DFT results

Q: What does SevenNet-0 (machine-learned potential) give for Ca2Zn3SSe4 (R3m, no. 160)?
A: The formation enthalpy is -1.07 eV/atom.

Q: What does optPBE-vdW give for SrLaAg2Bi2 intermetallic (P-3m1, no. 164)?
A: The formation enthalpy is -0.61 eV/atom.

Q: What does LAK give for PbZn3Se2Te2 (Amm2, no. 38)?
A: The formation enthalpy is -0.61 eV/atom.

Task: estimate the HSE06 result for Na2AcBiSe4 (sodium actinium bismuth selenide) (P2/m, no. 10).
Answer: atomic volume 28.8 Å3/atom

Q: What does r²SCAN give for Cu2CdPbS2Se2 (C2)?
A: The minimum distance from Se to its nearest neighbors is 2.444 Å and the maximum first-shell bond length around selenium is 2.704 Å.

Task: estimate the PBEsol result for In3PAsSb (C222_1, no. 20) (remark: without LO-TO splitting).
Answer: maximum zone-center phonon frequency (no LO-TO splitting) 309 1/cm

Q: What does r²SCAN give for WMo5 (C2/m)?
A: The atomic volume is 15.7 Å3/atom.

Q: What does MACE-MPA-0 (machine-learned potential) give for Sr2MgIn3 (Cm)?
A: The bulk modulus B is 29 GPa.

Q: What does PET-OMat-S+D3(BJ) (machine-learned potential) give for Rb2HfI6 (R-3)?
A: The atomic volume is 41.8 Å3/atom.

Task: estimate the PBEsol result for ZrFeRhGa intermetallic (F-43m, no. 216) (+1.5% biaxial strain in the (001) plane).
Answer: atomic volume 14.5 Å3/atom

Q: What does PBEsol+DMFT give for LaNiSb2 (lanthanum nickel antimonide) (P4/nmm, no. 129)?
A: The max. long-lived d moment (PM state) is 0.078 μ_B, the max. instantaneous d moment is 0.957 μ_B and the quasi-particle mass in units of the bare band mass is 1.200.

Task: estimate the HSE12s result for DyRuSi3 (dysprosium ruthenium silicide) (I4mm, no. 107).
Answer: net spin moment 1.01 μB per atom

Task: estimate the AM05 result for MgHg4Se3Te2 (R3m).
Answer: formation enthalpy -0.41 eV/atom

Task: estimate the r2SCAN+SOC result for TiV3 intermetallic (Fm-3m, no. 225).
Answer: density of states N(E) averaged over approximately EF ± 0.2 eV 1.813 states/eV per atom and average band velocity magnitude at EF 3.363 10⁵ m/s

Task: estimate the PBEsol result for AlBAsSb (R3m, no. 160).
Answer: formation enthalpy 0.37 eV/atom

Task: estimate the EAM (force field) result for L12 ZrPt3 (Pm-3m) (-1.5% biaxial strain in the (001) plane).
Answer: atomic volume 17.4 Å3/atom
In the lab, unstrained ZrPt3 (Pm-3m) shows a volume of 15.88 Å³/atom (diffraction).